{"formula": "hexagonal Ti4ZnN3", "sg": "#194", "xc": "HSE", "theoretical band gap [eV]": 0.00}
{"formula": "monoclinic HgCu2SiTe2Se2", "sg": "#5", "xc": "HSE", "theoretical band gap [eV]": 0.84}
{"formula": "β-Ga2O3", "sg": "C2/m", "xc": "HSE", "theoretical band gap [eV]": 4.13, "measured": "band gap 4.85 eV (beta, monoclinic)"}
{"formula": "CdAl2GeN4", "sg": "I-42m", "xc": "HSE", "theoretical band gap [eV]": 3.39}
{"formula": "tetragonal V16FeBi15O64", "sg": "#119", "xc": "HSE", "theoretical band gap [eV]": 2.77}
{"formula": "cubic TiHfBa2O6", "sg": "#225", "xc": "HSE", "theoretical band gap [eV]": 3.99, "measured": "BaHf0.5Ti0.5O3 (alloy, amorphous): optical gap 4.6 eV (film, spectroscopic ellipsometry)"}
{"formula": "hexagonal CaCs6Te4", "sg": "#186", "xc": "HSE", "theoretical band gap [eV]": 2.75}
{"formula": "triclinic CdAg2SiTeSe3", "sg": "#1", "xc": "HSE", "theoretical band gap [eV]": 1.65}